Computed values

Calculations on a free-standing 2D crystal of Sc₂Te₃ (uniaxially strained by +1% along a shortest lattice vector) with PBE (remark: without LO-TO splitting) yield a highest-frequency Γ mode without LO–TO splitting of 241 cm^-1.
With LDA, we obtain for AcN [P63mc] (+0.75% biaxial strain in the (0001) plane) a density of states within about 0.2 eV of the Fermi energy of 0.072 states/eV per atom.
Calculations on rutile SnO2 [P42/mnm] (+1.6% biaxial strain in the (001) plane) with PBE yield a conduction-band effective mass of 0.17 mₑ. Experimentally, unstrained SnO2 (P42/mnm) has an electron mass of 0.3 m_e (density-of-states).
With PET-OMat-S (machine-learned potential), we obtain for V₃Co₄NiSi₄ [Pm, #6] a bulk modulus B0 of 195 GPa.
Calculations on TlAlAs₂ [P4/mmm, #123] (at 1.5 GPa) with r2SCAN yield an average volume per atom of 21.7 Å3/atom.
Calculations on Ge₅Si [P3m1, #156] with r2SCAN yield an average volume per atom of 22.3 Å3/atom.
Calculations on HFeS2 [Pnnm] with WC yield an E_f of -0.45 eV per atom.
With LDA, we obtain for zinc-blende GaBi [F-43m] a density of states within about 0.2 eV of the Fermi energy of 0.105 states/eV per atom.
Calculations on AgInCl₄ [C2/m, #12] ((100) plane strained biaxially by +1.5%) with PET-OMAD-S+D3(BJ) (machine-learned potential) yield a strain energy per atom of 2.132 meV atom⁻¹ and a mean biaxial stress (tension positive) of 0.945 GPa.
Calculations on IrNi2Cu [I4/mmm] with MACE-MPA-0 (machine-learned potential) yield a bulk modulus B0 of 219 GPa.
With PBEsol, we obtain for CeZrNi₄ [F4̄3m, #216] ((001) plane strained biaxially by -1%) a density of states within about 0.2 eV of the Fermi energy of 1.476 states/eV per atom, a strain energy per atom of 1.908 meV atom⁻¹ and a mean biaxial stress (tension positive) of -2.162 GPa.
With SevenNet-0 (machine-learned potential), we obtain for GdGaO₃ [R3c, #161] (remark: without LO-TO splitting) a highest-frequency Γ mode without LO–TO splitting of 646 cm^-1.
Calculations on monoclinic CoSb₂ (-1.2% strain applied along the [100] axis) with PBEsol yield a length of lattice vector a of 6.361 Å, a b of 6.335 Å, a cell parameter along the c axis of 6.469 Å, a mass per unit volume of 8.607 g cm⁻³, an average nearest-neighbor distance of 2.498 Å and a distance from cobalt to the closest atom in its first coordination shell of 2.476 Å. In the lab, CoSb2 (P21/c) shows a = 6.508, b = 6.388, c = 6.543 Å (powder, on the paper's own axes). In the lab, unstrained CoSb2 (P21/c) shows a density of 8.34 g/cm³ (300 K).
Calculations on MgHgTe₂ [P3m1, #156] with r2SCAN+D4 yield an average volume per atom of 34.2 Å3/atom.
With PET-OMat-S (machine-learned potential), we obtain for Ba₃SrSi₈ [R32, #155] ((112̄0) plane strained biaxially by -1.6%) a strain energy per atom of 4.105 meV atom⁻¹ and a mean biaxial stress (tension positive) of -1.650 GPa.
Calculations on Cd₂Hg₂SeTe₃ [Pm, #6] with WC yield a calculated bandgap energy of 0.00 eV.
With GW (G₀W₀@PBE), we obtain for SnSi₇ [P4̄3m, #215] a calculated direct band gap of 0.635 eV.
With PBE+U, we obtain for KCr₃Mn₄O₁₂ [Im3̄, #204] a length of lattice vector a of 7.477 Å.
Calculations on HfTi2N3 [Immm] (-2.4% uniaxial strain along [100]) with PBE yield a maximum first-shell Ti–neighbour separation r_max of 2.195 Å and a mean transverse strain ε_trans of 0.587 %.
With PBE, we obtain for TiW [Cmmm, #65] a length of lattice vector a of 3.173 Å, a b of 4.542 Å, a cell parameter along the c axis of 4.487 Å, a mass per unit volume of 11.90 g cm⁻³, an average nearest-neighbor distance of 2.748 Å and a distance from tungsten to the closest atom in its first coordination shell of 2.748 Å.
With PBEsol, we obtain for NiAs-type CrTe ((112̄0) plane strained biaxially by +1.2%) a net spin moment of 1.75 Bohr magnetons per atom. Experiment gives unstrained CrTe (P63/mmc) a saturation moment per atom of 1.25 μB (0 K).
With PW91, we obtain for Ge₃C [P4̄m2, #115] (+2% strain applied along the [100] axis) a density of states within about 0.2 eV of the Fermi energy of 0.117 states/eV per atom.
Calculations on a free-standing 2D crystal of Re₃S₄Se₂ with PBEsol yield an E_f of -0.31 eV per atom.
Calculations on CdAu3 [Pm-3m] with r2SCAN yield an average volume per atom of 18.1 Å3/atom. In the lab, CdAu3 (P4/mmm) shows a volume of 17.46 Å³/atom (diffraction).
Calculations on Cs₂Ge₂Cl₃Br₃ [Cm, #8] (+2.4% (001) biaxial strain, out-of-plane dimension fixed) with SevenNet-0 (machine-learned potential) yield a strain energy per atom of 2.195 meV atom⁻¹ and a mean biaxial stress (tension positive) of 0.376 GPa.
With PBEsol, we obtain for InLiO [P4/mmm, #123] (at 2.5 GPa) a length of lattice vector a of 2.944 Å, a cell parameter along the c axis of 4.436 Å, a mass per unit volume of 5.950 g cm⁻³, an average nearest-neighbor distance of 2.127 Å, a distance from indium to the closest atom in its first coordination shell of 2.218 Å and a maximum first-shell In–neighbour separation r_max of 2.218 Å.
Calculations on Hf₂GeSiO₈ [I4̄, #82] ((100) plane strained biaxially by +2%) with PBE yield a cell parameter along the c axis of 10.77 Å, a mass per unit volume of 7.741 g cm⁻³, an average nearest-neighbor distance of 1.803 Å, a distance from oxygen to the closest atom in its first coordination shell of 1.677 Å, a maximum first-shell O–neighbour separation r_max of 1.797 Å and a lattice strain perpendicular to the (100) planes of -1.607 %.
Calculations on Hf₂ZrTiS₈ [P2/m, #10] (uniaxial [010] strain of +4.5%, laterally clamped) with PET-OMat-S+D3(BJ) (machine-learned potential) yield a strain energy per atom of 17.17 meV atom⁻¹ and a σ_uniaxial (tensile > 0) of 5.647 GPa.
Calculations on In₂GaSb₃ [Cc, #9] with SevenNet-0 (machine-learned potential) yield an E_f of -0.12 eV per atom.
Calculations on MgLu₂Ga [Fm3̄m, #225] with PBEsol yield a calculated bandgap energy of 0.00 eV.
Calculations on TiSi3O8 [Immm] (on the lattice of SnSi3O8) with mBJ yield a calculated direct band gap of 2.966 eV.
With r2SCAN, we obtain for ZnTiAg₂ [Fm3̄m, #225] an E_f of 0.02 eV per atom.